First-principles data

- C2HgN2 [I-42d], 1.5 GPa: rVV10 lowest optical phonon at the zone centre (negative if imaginary) 39.87 cm⁻¹
- TaMoRu3Ag3 [P-6m2], in the TaMoRu3Pt3 lattice: GGA-PBEsol phonon-limited resistivity at 300 K 70 μΩ cm
- Mg3HgS3Se [Cm]: r²SCAN volume 24 Å³/atom
- Ti3AuN [Pm-3m]: GGA-PBEsol energy of formation -1.1 eV/atom
- Zn6SeTe5 [R3]: MACE-MPA-0+D3(BJ) (machine-learned potential) volume 28 Å³/atom
- Ca2OBrI [C2/m]: GGA-PBEsol energy of formation -2.4 eV/atom
- Sn4SiGe3 [Pmm2]: SevenNet-l3i5 (machine-learned potential) (remark: without LO-TO splitting) top optical phonon 318 cm-1
- A15 V3Au [Pm-3n], +2.4% biaxial strain in the (001) plane: MACE-MPA-0 (machine-learned potential) volume 15 Å³/atom; vs measured: unstrained V3Au (Pm-3m): volume 15.57 Å³/atom (diffraction)
- Y2InAlS6 [R3]: GGA-PBEsol calculated band gap 2.1 eV
- CoPdGe4 [R-3m]: r²SCAN energy of formation -0.1 eV/atom
- Ti2N2O [I4/mmm]: DFT-LDA (remark: doubtful) mean electron mass 0.22 m_e
- Sr2AlSbO6 [I4/m]: vdW-DF-cx volume 12 Å³/atom
- Cu4Zn2SiGeS8 [Pm]: HSE calculated smallest direct gap 2.134 eV
- CuAlSnTe4 [I-4]: GGA-PBEsol lowest optical phonon at the zone centre (negative if imaginary) 51.10 cm⁻¹
- BaScAgS2Se [Cmcm], at 2 GPa: DD-PBE0 calculated band gap 2.0 eV
- Mg3TiAg4 [P4/mmm], in the Mg3ScAg4 lattice: r²SCAN phonon-limited resistivity at 300 K 22 μΩ cm
- LaYCu2Al6 [Amm2]: r²SCAN volume 19 Å³/atom
- Li3ScAs2 [P-3m1]: vdW-DF2 volume 17 Å³/atom
- KY2BiO6 [R3], 8 GPa: r²SCAN calculated band gap 2.3 eV
- BaAuGe3 [I4mm]: HSE (remark: without LO-TO splitting) top optical phonon 204 cm-1
- Mn2W [C2/m]: r²SCAN (remark: doubtful) volume 13 Å³/atom
- Cu2SnSiAs4 [I-42m]: PET-OMAD-S (machine-learned potential) elastic constant C44 30.97 GPa, highest zone-centre vibration of the computed cell 397.2 cm⁻¹, Poisson's ratio (Hill average) 0.376, longitudinal speed of sound in a polycrystal 4.261 km/s, transverse speed of sound in a polycrystal 1.900 km/s, elastic Debye temperature 228.7 K
- LiSeS7 [Cm]: vdW-DF2 volume 24 Å³/atom
- NaSrCaInBr6 [R3]: GGA-PBEsol mean electron mass 0.78 m_e